Compound & Space group & Case & Theory & Volume [Å³/atom] & observed \\
\hline
monoclinic V$_3$MoO$_8$ & Cm & P = 12 GPa & SevenNet-0 (machine-learned potential) & 11.6 & - \\
InAlS3 & P63/mmc & -1% uniaxial strain along [11-20] & SevenNet-l3i5 (machine-learned potential) & 21.2 & - \\
monoclinic Ge$_2$Bi$_2$Te$_5$ & Cm & ε$_{biax}$ = -1% in the (100) plane & PET-OMat-S (machine-learned potential) & 33.7 & - \\
orthorhombic tridymite (silica) & C222$_1$ & - & PET-OMAD-S (machine-learned potential) & 15.4 & volume 15.08 Å³/atom (diffraction) \\
RuNi3Si8 & P4/mmm & - & DFT-PBEsol & 13.4 & - \\
cubic CaTiO3 & Pm-3m & - & TPSS & 11.6 & CaTiO3 (Pnma): volume 11.18 Å³/atom (298 K, diffraction) \\
orthorhombic Co$_6$Ti$_2$Ta & C222 & - & MACE-MPA-0 (machine-learned potential) & 12.6 & - \\
HfV3Se8 & P1 & - & DFT-PBEsol & 20.0 & - \\
trigonal GaInSb$_2$ & P3m1 & - & r2SCAN+rVV10 & 31.5 & - \\
monoclinic GaIn$_3$N$_4$ & Pm & ε$_{biax}$ = -0.75% in the (001) plane & CHGNet 0.3.0+D3(BJ) (machine-learned potential) & 14.4 & - \\
LaZn & Pm-3m & - & MACE-MPA-0 (machine-learned potential) & 26.7 & volume 26.37 Å³/atom (diffraction) \\
monoclinic TiZr$_2$HfSi$_4$ & Pm & ε$_{biax}$ = +2.4% in the (100) plane & DFT-PBEsol & 17.1 & - \\
α-berlinite (aluminum phosphate) & - & P = 5 GPa & MACE-MPA-0+D3(BJ) (machine-learned potential) & 11.5 & AlPO4 (P3221) at ambient pressure: volume 12.88 Å³/atom (298 K, diffraction) \\
CuRh2Se4 & Fd-3m & - & DFT-PBEsol & 19.1 & - \\
wurtzite aluminum phosphide & P6$_3$mc & ε$_{biax}$ = +1% in the (0001) plane & revPBE+D3(BJ) & 20.2 & - \\
orthorhombic PbAs$_2$S$_4$ & Pnma & ε$_{biax}$ = +0.75% in the (010) plane & PET-OMat-S (machine-learned potential) & 24.1 & unstrained PbAs2S4 (Pnma): volume 23.16 Å³/atom (diffraction) \\